{"compound": "InAgNi", "space_group": "P3m1", "system": "-2% uniaxial strain along [1-100]", "method": "CHGNet 0.3.0 (machine-learned potential)", "cell volume per atom [Å^3/atom]": 16.7}
{"compound": "InAgNi2", "space_group": "P-6m2", "system": "-1.5% biaxial strain in the (0001) plane", "method": "MACE-MPA-0 (machine-learned potential)", "cell volume per atom [Å^3/atom]": 16.4}
{"compound": "lutetium tantalate", "space_group": "P-4m2", "method": "DFT (LDA)", "cell volume per atom [Å^3/atom]": 10.6, "experimental value": "LuTaO4 (P2/c): volume = 11.92 Å³/atom (diffraction)"}
{"compound": "Pb2SnSi3Ge6", "space_group": "P31m", "system": "-2.4% biaxial strain in the (0001) plane", "method": "PET-OMat-S (machine-learned potential)", "cell volume per atom [Å^3/atom]": 25.9}
{"compound": "wurtzite GaSb", "space_group": "P63mc", "system": "at 2 GPa", "method": "DFT-r2SCAN", "cell volume per atom [Å^3/atom]": 27.8}
{"compound": "Zn2PdPt", "space_group": "Pmmm", "system": "-1% biaxial strain in the (001) plane", "method": "WC", "cell volume per atom [Å^3/atom]": 13.7}
{"compound": "Au2Bi", "space_group": "Fd-3m", "method": "PET-MAD-S 1.6 (machine-learned potential)", "cell volume per atom [Å^3/atom]": 21.6, "experimental value": "volume = 20.87 Å³/atom (diffraction)"}
{"compound": "Mo4Se5Te3", "space_group": "P3m1", "method": "PET-MAD-S 1.6+D3(BJ) (machine-learned potential)", "cell volume per atom [Å^3/atom]": 22.4}
{"compound": "In4Se3S", "space_group": "P3m1", "method": "PET-OMAD-S+D3(BJ) (machine-learned potential)", "cell volume per atom [Å^3/atom]": 26.6}
{"compound": "CdCaSbI", "space_group": "Pmm2", "system": "at 1 GPa", "method": "SevenNet-0 (machine-learned potential)", "cell volume per atom [Å^3/atom]": 40.2}
{"compound": "hexagonal close-packed osmium", "system": "-2% uniaxial strain along [11-20]", "method": "PET-OMat-S (machine-learned potential)", "cell volume per atom [Å^3/atom]": 14.2, "experimental value": "unstrained Os (P63/mmc): volume = 13.98 Å³/atom (diffraction)"}
{"compound": "NbAlPbLaO6", "space_group": "F-43m", "system": "+2% biaxial strain in the (111) plane", "method": "DFT-PBE", "cell volume per atom [Å^3/atom]": 12.6}